Computed values

Q: What does HSE12s give for Cd3 S1 Se5 Zn3 (P3m1, trigonal)?
A: The calculated energy band gap is 1.76 eV.

Q: What does HSE06 hybrid DFT give for BaAgBr6 (C2/m)?
A: The near-Fermi-level density of states (DOS, window half-width ≈ 0.2 eV) is 0.216 states/eV per atom.

Task: estimate the r2SCAN meta-GGA result for B20 ruthenium monosilicide (+1.5% biaxial strain parallel to (111)).
Answer: E_strain 8.310 meV/atom and mean in-plane stress (negative in compression) 6.669 GPa

Task: estimate the GGA-PBEsol result for Au1 Ni1 Sn2 (P3m1, trigonal) (lattice parameters set to AuNiIn₂ values).
Answer: mean nearest-neighbor separation 2.619 angstrom and mean first-shell distance at the Sn site 3.027 angstrom

Q: What does GGA-PBEsol give for TaNbCo4 (P-3m1) (P-3m1 order with 38% unlike pairs)?
A: The ΔHf is -0.23 eV per atom.

Q: What does EAM (force field) give for Fe4Pd3Ni (I4/mmm) (-0.8% biaxial strain in the (001) plane)?
A: The average volume per atom is 12.9 A^3/atom.

Task: estimate the r2SCAN meta-GGA result for C4 Cr2 Nb1 Ta1 (Imma, orthorhombic) (Imma ordering, 46% unlike pairs).
Answer: calculated density 8.644 g cm⁻³, mean nearest-neighbor separation 2.152 angstrom, unit-cell edge length a 6.139 angstrom, unit-cell parameter b 6.139 angstrom and lattice constant c 8.683 angstrom

Task: estimate the rSCAN result for Pb2HfZrO6 (P4/mmm) (remark: doubtful).
Answer: hole effective mass mh* harmonically averaged over directions 1.641 m₀

Task: estimate the GGA-PBEsol result for Ni1 Ti7 (I4/mmm, tetragonal).
Answer: power reflection coefficient at 589 nm 58.00 %, refractive index n (λ = 589 nm) 2.708, extinction coefficient k at 589 nm 3.470, refractive index n (λ = 193 nm) 1.028 and extinction coefficient k at 193 nm 1.823

Task: estimate the GGA-PBEsol result for Co1 Fe1 Ni1 Pt1 (Pmmm, orthorhombic) (+1% [010] uniaxial strain).
Answer: d_max from Fe to its first coordination shell 2.587 angstrom and mean transverse strain ε_trans -0.367 %

In experiments on PbO (Pbcm), the volume is 19.08 Å³/atom (diffraction).
Task: estimate the HSE06+D3 result for orthorhombic lead monoxide.
Answer: average volume per atom 20.1 A^3/atom

Task: estimate the GGA-PBEsol result for Ir3Ni2Cu (P3m1).
Answer: near-Fermi-level density of states (DOS, window half-width ≈ 0.2 eV) 1.327 states/eV per atom

In the lab, unstrained KBr (Fm-3m) shows a refractive index of 1.56 (at 632 nm). In the lab, unstrained KBr (rock-salt, Fm-3m) shows an electronic permittivity of 2.33 (square of optical refractive index).
Task: estimate the PBEsol+D3(BJ) result for rock-salt KBr (Fm-3m) (+3% uniaxial strain along [111], other dimensions held).
Answer: average electronic part of the relative permittivity 2.577, n∞ (orientational average) 1.605 and birefringence (ne − no) 0.003

Q: What does HSE06 hybrid DFT give for Al1 Cu2 Ga1 S4 (Fmm2, orthorhombic)?
A: The average volume per atom is 18.7 A^3/atom.

Task: estimate the r²SCAN+rVV10 result for Bi2 F8 Fe1 (C2/m, monoclinic) (+1.5% biaxial strain parallel to (001)).
Answer: net magnetization 0.36 Bohr magnetons per atom

Q: What does HSE06 hybrid DFT give for calcium metavanadate (P3̄1m, trigonal) (lattice parameters set to SrV₂O₆ values)?
A: The mean nearest-neighbor separation is 1.937 angstrom and the mean bond length between the Ca site and its 6 nearest neighbours is 2.505 angstrom.

Q: What does GGA-PBEsol give for Mg1 Pd4 Sb3 Sr2 (P4̄m2, tetragonal)?
A: The near-Fermi-level density of states (DOS, window half-width ≈ 0.2 eV) is 0.408 states/eV per atom.

Q: What does GGA-PBEsol give for Nb1 Sn1 (I4/mmm, tetragonal)?
A: The average volume per atom is 21.9 A^3/atom.

Q: What does r2SCAN meta-GGA give for RbBrI6 (R-3m) (on the lattice of KBrI6)?
A: The calculated energy band gap is 1.13 eV.

Task: estimate the PBEsol+DMFT result for Mn1 Pt9 Sc2 (I4/mmm, tetragonal) (remark: not the ground state).
Answer: largest lasting magnetic moment of any d shell in the paramagnetic regime 3.857 Bohr magnetons and maximum short-time (τ = 0) d-shell moment 3.962 Bohr magnetons

Task: estimate the GGA-PBEsol result for As3 B4 Ga1 P1 Sb1 (P1, triclinic) (remark: doubtful).
Answer: me* 0.30 m₀

Task: estimate the SCAN result for B4 In2 N5 P1 (P3m1, trigonal) (remark: doubtful).
Answer: near-Fermi-level density of states (DOS, window half-width ≈ 0.4 eV) 0.231 states/eV per atom

Q: What does SevenNet-0 (machine-learned potential) give for Li2BeSn (F-43m)?
A: The polycrystalline longitudinal elastic wave velocity vl is 4.609 km/s, the aggregate shear-wave velocity VS is 1.865 km/s and the Debye temperature from elastic constants is 255.9 K.

Task: estimate the PET-MAD-S 1.6 (machine-learned potential) result for La8Au2Ag (C2/m).
Answer: ΔHf -0.36 eV per atom